Computed values

Task: estimate the GGA-PBEsol result for SnInAu (#38).
Answer: density of states within about 0.4 eV of the Fermi energy 0.375 states/eV per atom

Task: estimate the MACE-MPA-0+D3(BJ) (machine-learned potential) result for ordered Ga₀.₅Al₀.₅N (#31).
Answer: elastic-constant Debye temperature TD 710.3 K

Task: estimate the GGA-PBEsol result for ordered PbS₀.₆Te₀.₄ (#119).
Answer: computed smallest direct gap 0.557 eV

Q: What does GGA-PBEsol give for ordered Ge₀.₁₂₅Si₀.₈₇₅ (#6) ([001] axis strained uniaxially by +1.2%)?
A: The softest optical mode frequency at q = 0 (negative if unstable) is 76.66 cm-1.

Q: What does GGA-PBEsol give for Cs4PtPd (R-3m)?
A: The ΔHf is 0.08 eV per atom.

Task: estimate the GGA-PBE result for TaLaTe (#129) (at 2 GPa).
Answer: density of states within about 0.2 eV of the Fermi energy 1.550 states/eV per atom

Task: estimate the SCAN result for rock-salt ScN (Fm-3m) (+2.4% biaxial strain in the (001) plane).
Answer: mean atomic volume 11.8 Å3/atom
Experiment gives unstrained ScN (Fm-3m) a volume of 11.39 Å³/atom (diffraction).

Task: estimate the rigid-ion Morse (force field) result for SrCaZr2O6 (P4/mmm).
Answer: B0 184 GPa

Q: What does PET-MAD-S 1.6 (machine-learned potential) give for AlInB₂As₄ (#160)?
A: The B0 is 82 GPa.

Q: What does GGA-PBE give for Ta₂ScLaO₈ (#3) (remark: doubtful)?
A: The mh* (harmonic average over directions) is 3.140 m_0.

Task: estimate the r²SCAN result for MoTa₆ (#12).
Answer: density of states within about 0.2 eV of the Fermi energy 1.060 states/eV per atom

Task: estimate the GGA-PBEsol result for dimolybdenum nitride (#166) ([0001] axis strained uniaxially by +1.5%).
Answer: mean atomic volume 11.8 Å3/atom
When unstrained Mo2N (I41/amd) is measured, the volume is 11.76 Å³/atom (diffraction).

Q: What does DFT-LDA give for ordered Mg₀.₇₅Zn₀.₂₅Se (#221)?
A: The ΔHf is -1.06 eV per atom.

Task: estimate the TPSS result for a two-dimensional crystal of CaMgCl₄.
Answer: electron affinity (EA) 2.49 eV

Task: estimate the HSE06@PBE result for GaB3N3As (Cm).
Answer: computed band gap 1.24 eV

Task: estimate the GGA-PBEsol result for BFO (#161) ((0001) biaxial strain, ε = +0.5%) (remark: not the ground state).
Answer: ε⊥ (normal to the (0001) plane) -0.408 %

Q: What does HSE06@PBE give for paraelectric LiNbO3 (R-3c)?
A: The computed band gap is 4.46 eV.
When LiNbO3 (R3c) is measured, the optical gap is 3.79 eV.

Q: What does Tersoff (force field) give for ordered Si₀.₆₂₅Ge₀.₃₇₅ (#215) (at 1 GPa)?
A: The softest optical mode frequency at q = 0 (negative if unstable) is 178.7 cm-1.

Task: estimate the PET-MAD-S 1.6 (machine-learned potential) result for ordered Cd₀.₅Zn₀.₅Te (#156) ((0001) biaxial strain, ε = -1%).
Answer: mean atomic volume 31.3 Å3/atom

Task: estimate the GFN1-xTB (tight binding) result for PbGe₂Si₇ (#160).
Answer: softest optical mode frequency at q = 0 (negative if unstable) 29.00 cm-1

Q: What does MACE-MPA-0 (machine-learned potential) give for Zr₂HfBa₃O₉ (#65)?
A: The G_VRH is 89.03 GPa and the VRH-averaged elastic modulus E is 223.6 GPa.

Task: estimate the DFT-LDA result for Ti3VSi4 (Pmmm).
Answer: density of states within about 0.2 eV of the Fermi energy 0.615 states/eV per atom

Task: estimate the HSE06@PBE result for cadmium diphosphide (#98).
Answer: computed smallest direct gap 2.240 eV
In the lab, CdP2 (P43212) shows a band gap of 2.02 eV (single crystal, 293 K).

Task: estimate the GGA-PBEsol result for ZrHfCo₄Si₄ (#65) (+6.75% [001]/[100] shear strain).
Answer: density of states within about 0.2 eV of the Fermi energy 0.540 states/eV per atom, E_strained − E_unstrained 17.69 meV per atom and shear component of the stress tensor 6.331 GPa